At the r2SCAN meta-GGA level, tetragonal B2NAs in #115 (+0.8% uniaxial strain parallel to [001]) shows a V/N of 9.6 A^3/atom. According to r2SCAN meta-GGA, 1T-PdSe2 (5 GPa) has a mean density of states in a window of roughly ±0.2 eV centred on E_F of 0.389 states/eV per atom. According to GGA-PBEsol, monoclinic Sc4PAsBi2 in #10 has a transverse acoustic velocity v_T in polycrystalline form of 2.300 km s⁻¹ and a θ_D^el of 272.2 K. According to GGA-PBEsol, tetragonal In2Al2PAs3 in #115 has a computed min. direct gap of 0.837 eV. At the GGA-PBEsol level, tetragonal PtNi5Sn2 in #139 shows a ΔH_f of -0.26 eV/atom. At the GGA-PBEsol level, tetragonal CdLaZnIn2 in #119 shows a ΔH_f of -0.34 eV/atom. At the WC level, Cs2NaInBr6 in Fm-3m shows a V/N of 34.1 A^3/atom. According to PET-OMAD-S (machine-learned potential), MoPd3 in Pmm2 (remark: without LO-TO splitting) has a highest Γ-point phonon frequency of 229 1/cm. According to DFT-LDA, Rh3Ni2 in C2/m (remark: doubtful: it includes the strain energy of another functional's geometry) has a ΔH_f of 0.04 eV/atom. At the DFT-LDA level, tetragonal CsLiSe in #129 (remark: doubtful) shows a CBM effective mass of 0.57 m0. According to GGA-PBEsol, monoclinic BeCd2Te3 in #9 has an a-axis length of 7.538 Å, a unit cell dimension b of 13.20 Å, a cell length c of 7.489 Å, a ρ_calc of 5.798 g/cm3, a mean nearest-neighbor separation of 2.557 Å and a cell angle beta (conventional cell) of 108.6 degrees. According to HSE06 hybrid DFT, rhombohedral BaNiSn2 in #166 (lattice fixed to that of BaPdSn2) has a mean density of states in a window of roughly ±0.2 eV centred on E_F of 0.336 states/eV per atom and an average Fermi velocity of 6.245 10⁵ m/s. When Cs2Ag2TiS4 (P42/mcm) is measured, the volume is 27.35 Å³/atom (153 K, diffraction). At the rVV10 level, orthorhombic Cs2Ag2TiS4 in #21 shows a V/N of 28.2 A^3/atom. According to MACE-MPA-0 (machine-learned potential), cubic SrCaAgP in #216 has a polycrystalline longitudinal sound velocity of 3.375 km s⁻¹, a transverse acoustic velocity v_T in polycrystalline form of 1.624 km s⁻¹ and a θ_D^el of 184.2 K. At the r2SCAN meta-GGA level, TiIrSi2 in Pmn21 shows a ρ_calc of 8.777 g/cm3, a mean nearest-neighbor separation of 2.499 Å, an a-axis length of 3.900 Å, a unit cell dimension b of 5.732 Å, a cell length c of 5.014 Å and a mean Ir-site bond distance (CN = 7) of 2.503 Å. At the HSE06 hybrid DFT level, rhombohedral SrZnC2O6 in #148 (ε_biax = +0.75% in the (10-10) plane) shows a V/N of 11.8 A^3/atom. At the PET-MAD-S 1.6 (machine-learned potential) level, orthorhombic Ba2Au4ZnGaIn2 in #21 shows a ΔH_f of -0.61 eV/atom. At the HSE06 hybrid DFT level, cubic ZrMoCo4 in #216 shows a mean density of states in a window of roughly ±0.2 eV centred on E_F of 1.110 states/eV per atom. According to r²SCAN+rVV10, rhombohedral SnAs2Se4 in #166 has a lowest optical phonon frequency at Γ (imaginary shown as negative) of -52.88 1/cm. At the r2SCAN meta-GGA level, Cu2Ga2SeS3 in C2 shows a V/N of 19.3 A^3/atom. According to GGA-PBEsol, tetragonal ordered InP0.25Sb0.75 in #115 (remark: without LO-TO splitting) has a highest Γ-point phonon frequency of 270 1/cm. According to HSE06 hybrid DFT, Fe2P-type Pd2Ge (ε_biax = -3% in the (0001) plane) has a V/N of 14.7 A^3/atom. At the Stillinger-Weber (force field) level, orthorhombic Zn5S3SeTe in #44 shows a lowest optical phonon frequency at Γ (imaginary shown as negative) of 54.08 1/cm. At the AM05 level, orthorhombic HfRhPt in #44 shows a ΔH_f of -0.78 eV/atom. According to HSE06 hybrid DFT, monoclinic Na2TlInCl4 in #10 (lattice fixed to that of Na2TlInBr4) has a computed min. direct gap of 4.082 eV. According to HSE06 hybrid DFT, hexagonal TiPtSi in #186 has a bulk modulus B of 179 GPa. According to HISS, YScCTe in P-6m2 (remark: without LO-TO splitting) has a highest Γ-point phonon frequency of 545 1/cm. At the PBEsol+SOC level, hexagonal IrRuGe in #189 shows a mean density of states in a window of roughly ±0.2 eV centred on E_F of 1.138 states/eV per atom. According to GGA-PBEsol, orthorhombic CaNiZn in #74 has a computed band gap of 0.00 eV. At the HSE06 hybrid DFT level, FePtSi2 in P4/mmm shows a lowest optical phonon frequency at Γ (imaginary shown as negative) of 45.58 1/cm. At the r2SCAN meta-GGA level, tetragonal Si2CGe in #115 shows a V/N of 15.1 A^3/atom. According to B3PW91, rhombohedral MgAl2GeO6 in #146 has a computed band gap of 6.70 eV.